First-principles data

compound	symmetry	case	measured	method	remark	result
magnesia	P4$_{2}$/mnm	-	MgO (rock-salt, Fm-3m): band gap = 7.8 eV (approximate)	DD-r²SCANH	-	theoretical smallest direct gap 7.013 eV
NbTa$_{2}$CN$_{2}$	Ama2	in the unit cell of Ta$_{2}$VCN$_{2}$	-	r²SCAN	-	density of states within about 0.4 eV of the Fermi level 0.223 states/eV per atom
high-pressure clinoenstatite (magnesium metasilicate)	C2/c	-2.25% (001) biaxial strain	unstrained MgSiO3 (enstatite, Pbca): band gap = 8.8 eV (300 K, normal-incidence specular reflectance)	SCAN0	-	theoretical smallest direct gap 8.046 eV
BaSr3O4	Cmmm	-	-	HSE	-	theoretical band gap 4.16 eV
NbTlNa$_{2}$O$_{4}$	I$\bar{4}$2m	-	-	GAM	without LO-TO splitting	top optical phonon 767 cm⁻¹
BiBaSe$_{3}$	Imma	-	-	GGA-PBEsol	without LO-TO splitting	top optical phonon 184 cm⁻¹
tantala	C2/m	+2% (100) biaxial strain	-	GGA-PBEsol	without LO-TO splitting	top optical phonon 959 cm⁻¹
InMg$_{3}$Ni$_{2}$Rh$_{2}$	Fmmm	+1.5% (100) biaxial strain	-	HSE03	-	density of states within about 0.2 eV of the Fermi level 0.196 states/eV per atom; energy relative to the unstrained cell 3.970 meV/atom; mean in-plane stress, positive in tension 2.984 GPa
Mg3BeS4	R-3m	-	-	optPBE-vdW	without LO-TO splitting	top optical phonon 452 cm⁻¹
Ag$_{2}$RuZr	P4/mmm	-	-	HSE	-	theoretical band gap 0.00 eV
RuGe$_{2}$	Pnnm	-	-	HSE	-	lowest optical phonon at the zone centre (negative if imaginary) -79.49 cm⁻¹
Zn$_{3}$PI$_{3}$	Pm	[100] axis strained uniaxially by -3.6%	-	GGA-PBEsol	-	volume 28.3 Å³ per atom
Hf3C2N	I4/mmm	-	-	SevenNet-l3i5 (machine-learned potential)	-	bulk modulus 255 GPa
Ga$_{3}$InSb$_{3}$As	Pmm2	-	-	r²SCAN	-	volume 28.7 Å³ per atom
AlB$_{3}$P$_{4}$	Cm	+0.8% (010) biaxial strain	-	r²SCAN	-	longest distance from P to its first shell of neighbours 2.312 Å; strain normal to the (010) plane -0.255 %
CaRbCsH$_{4}$	I4mm	+1.5% [100]/[001] shear strain	-	HSE	-	theoretical band gap 4.17 eV
stannite copper magnesium tin selenide	-	-	-	r²SCAN	without LO-TO splitting	top optical phonon 296 cm⁻¹
wurtzite BAs	P63mc	-	BAs (F-43m): volume = 13.63 Å³/atom (diffraction)	CHGNet 0.3.0 (machine-learned potential)	-	volume 14.1 Å³ per atom
Al$_{2}$LaSi$_{2}$	P$\bar{3}$m1	-	-	vdW-DF-cx	-	density of states within about 0.2 eV of the Fermi level 0.387 states/eV per atom
15R-silicon carbide	-	-0.8% (11$\bar{2}$0) biaxial strain	unstrained SiC (15R, R3m): highest zone-centre phonon = 965 cm⁻¹ (Raman)	HSE	without LO-TO splitting	top optical phonon 976 cm⁻¹
LiNbS3	Amm2	-	-	PET-OMAD-S (machine-learned potential)	-	lowest optical phonon at the zone centre (negative if imaginary) -130.2 cm⁻¹
In5SnSb3Te	P1	-	-	r²SCAN	-	lowest optical phonon at the zone centre (negative if imaginary) 47.37 cm⁻¹
InLa$_{2}$N	P6$_{3}$/mmc	-	-	DFT-LDA	-	density of states within about 0.2 eV of the Fermi level 1.081 states/eV per atom
Zn$_{6}$S$_{5}$O	Pm	-	-	HSE	-	density 4.260 g/cm³; mean distance to the nearest neighbour 2.222 Å; lattice constant a 6.472 Å; lattice constant b 3.744 Å; lattice constant c 9.393 Å; β of the conventional cell 103.2 °